Within r²SCAN, the (001) surface plane of Pd4Sb (C2/m, No. 12) is found to have an electron work function of 4.8 eV.

Within r²SCAN, the (10-13) surface plane of ScNbN2 (P6_3/mmc, No. 194) is found to have an electron work function of 2.9 eV.

The (0001) surface of Zr3Ta2N6 (R-3m) was studied in r²SCAN, where its electron work function equals 6.4 eV.

The (113) surface plane of ThZrBi (P4/nmm, No. 129) was studied in r²SCAN+rVV10, where its electron work function equals 3.3 eV.

The (110) surface of Pt3Si (Pnma) was studied in r²SCAN, where its electron work function equals 5.4 eV.

Within r²SCAN+rVV10, the (101) surface plane of Er3CoI3 (P2_1/m, No. 11) (treated as non-magnetic) is found to have an electron work function of 3.4 eV.

The (101) surface plane of Pd5Pb3 (Pmmn, No. 59) was studied in r²SCAN, where its electron work function equals 4.2 eV.

Within r²SCAN, the (11-23) surface plane of CuSbTe (P-3m1, No. 164) is found to have an electron work function of 4.8 eV.

Within r²SCAN, the (11-2) surface plane of ordered HfGa0.5Al0.5 (C2/m, No. 12) is found to have an electron work function of 4.6 eV.

Within r²SCAN, the (001) surface plane of CuAl (Pmma, No. 51) is found to have an electron work function of 4.3 eV.

The (001) surface plane of Ti3CuSi3 (Cmcm, No. 63) was studied in r²SCAN, where its electron work function equals 4.2 eV.

Within r²SCAN, the (331) surface of Ir2FeAl (Fm-3m) is found to have an electron work function of 4.9 eV.

The (10-17) surface plane of Zr3Ni6Al2 (R-3m, No. 166) (treated as non-magnetic) was studied in r²SCAN, where its electron work function equals 4.0 eV.

The (120) surface plane of HfZr2P (P4_2/n, No. 86) was studied in r²SCAN, where its electron work function equals 3.5 eV.

Within r²SCAN, the (113) surface plane of PtCu2Au5 (P4/mmm, No. 123) is found to have an electron work function of 5.1 eV.

The (001) surface plane of Mo5Ge3 (I4/mcm, No. 140) was studied in r²SCAN, where its electron work function equals 4.3 eV.

Within r²SCAN, the (211) surface plane of TaIr8 (I4/mmm, No. 139) is found to have an electron work function of 4.9 eV.

Within r²SCAN, the (001) surface plane of TaPd2 (Cmcm, No. 63) is found to have an electron work function of 4.8 eV.

Within r²SCAN, the (123) surface of Ni3Ru2Al6 (Immm) (no spin) is found to have an electron work function of 4.8 eV.

Within r²SCAN+D4, the (0001) surface plane of Hf2GeTe2 (R-3m, No. 166) is found to have an electron work function of 5.1 eV.

Within r²SCAN, the (10-12) surface plane of YCuSb (P6_3/mmc, No. 194) is found to have an electron work function of 3.7 eV.

The (11-28) surface of Sc2AsP (P63/mmc) was studied in r²SCAN, where its electron work function equals 4.2 eV.

Within r²SCAN, the (10-1) surface plane of Y2PdGa (P2_1/m, No. 11) is found to have an electron work function of 3.2 eV.

Experiment gives TaSe2 (P63/mmc) a work function of 5.5 eV (film, 4 layers, in-situ ultraviolet photoemission). The (0001) surface plane of 1T-TaSe2 was studied in r²SCAN+rVV10, where its electron work function equals 4.8 eV.

Within r²SCAN, the (061) surface of Fe2GaB2 (Cmmm) is found to have an electron work function of 4.7 eV.

The (100) surface of orthorhombic Fe3B (Pnma) was studied in r²SCAN, where its electron work function equals 4.0 eV.

The (10-10) surface plane of AgAu2 (P-3m1, No. 164) was studied in r²SCAN, where its electron work function equals 4.8 eV.

The (0001) surface plane of Hf5Ta2C6O2 (P-3m1, No. 164) was studied in r²SCAN, where its electron work function equals 5.1 eV.

Within r²SCAN, the (311) surface of ScAg3Hg2 (P21/m) is found to have an electron work function of 4.0 eV.

The (0001) surface of TbGa3 (P63/mmc) was studied in r²SCAN, where its electron work function equals 3.9 eV.

The (10-11) surface plane of CaLaSb2 (R-3m, No. 166) was studied in r²SCAN, where its electron work function equals 3.3 eV.

Within r²SCAN, the (100) surface plane of MnGa (Pnma, No. 62) is found to have an electron work function of 4.2 eV.